* Ge5Se7 in C2/m, +1% uniaxial strain along [100]: LDA calculated bandgap energy 0.00 eV
* GePt$_{3}$Si$_{2}$Ti$_{3}$ in Imm2: LDA calculated bandgap energy 0.86 eV
* FeAu4Cu3 in Pmmm: HISS (remark: doubtful: it relaxed to a cell whose proportions differ from the given one's by over 8%) calculated bandgap energy 0.00 eV
* HgO$_{6}$Pb$_{5}$ in C2/m: OFR2 calculated bandgap energy 0.54 eV
* CNTiZr in R3m, -2.4% uniaxial strain along [1-100], other dimensions held: PBEsol calculated bandgap energy 0.00 eV
* SrCuSF in P4/nmm, -3.6% uniaxial strain along [001], other dimensions held: HSE06 calculated bandgap energy 3.05 eV; vs observed: unstrained SrCuSF (P4/nmm): band gap = 3.1 eV
* Ca2Au5Al2 in P4/mmm, -1% biaxial strain in the (100) plane: BLYP calculated bandgap energy 0.00 eV
* AgRh$_{2}$ in P$\bar{3}$m1: r2SCAN calculated bandgap energy 0.00 eV
* Fe$_{2}$PtW in I$\bar{4}$m2: PBEsol calculated bandgap energy 0.00 eV
* BaSr4SnS6 in C2/m: sX-LDA calculated bandgap energy 2.26 eV
* NbO$_{4}$Sc in Cmmm, -1.6% uniaxial strain along [100]: LDA calculated bandgap energy 2.07 eV; vs observed: unstrained NbO4Sc (monoclinic wolframite-type, P2/c): band gap = 4.8 eV (powder, UV-vis diffuse reflectance)
* MgCu$_2$SiTe$_4$ in Amm2, on the lattice of MgCu2GeTe4: optB88-vdW calculated bandgap energy 0.00 eV
* Au in Fm$\bar{3}$m, +1.5% biaxial strain in the (111) plane, other dimensions held: LDA calculated bandgap energy 0.00 eV; vs observed: unstrained Au (Fm-3m): band gap = 0 eV (a metal, no gap)
* Ca2PdCuP2 in P-6m2, -1% biaxial strain in the (0001) plane: LDA calculated bandgap energy 0.00 eV
* CuLaOS in P4/nmm: GW (G0W0@HSE06) calculated bandgap energy 3.06 eV; vs observed: band gap = 3.1 eV (298 K)
* Ga$_{2}$Li$_{2}$SSe$_{3}$ in Fmm2: HSE06 calculated bandgap energy 2.76 eV
* Mg2SiO4 in P-3m1, -2.4% biaxial strain in the (0001) plane: HSE06 calculated bandgap energy 6.90 eV; vs observed: unstrained Mg2SiO4 (forsterite, Pnma): band gap = 8.7 eV (300 K, normal-incidence specular reflectance)
* Al$_{3}$InP$_{3}$Sb in Pmm2: rev-vdW-DF2 calculated bandgap energy 0.91 eV
* B$_{3}$Fe$_{2}$Os in R32: HISS calculated bandgap energy 0.00 eV
* F$_{6}$PdZr in R$\bar{3}$, at 3 GPa: PBEsol calculated bandgap energy 0.00 eV
* Rb2GeBr3Cl2I in Cm, Cm order with 60% unlike pairs: PBE0 calculated bandgap energy 2.26 eV
* IKO$_{6}$Pt in P312: PBEsol (remark: doubtful) calculated bandgap energy 1.98 eV
* Li$_{4}$NpO$_{5}$ in I4/m: ωB97X calculated bandgap energy 9.12 eV
* CuLaPb in P6$_{3}$mc, +1.5% biaxial strain in the (10-10) plane: vdW-DF-cx calculated bandgap energy 0.00 eV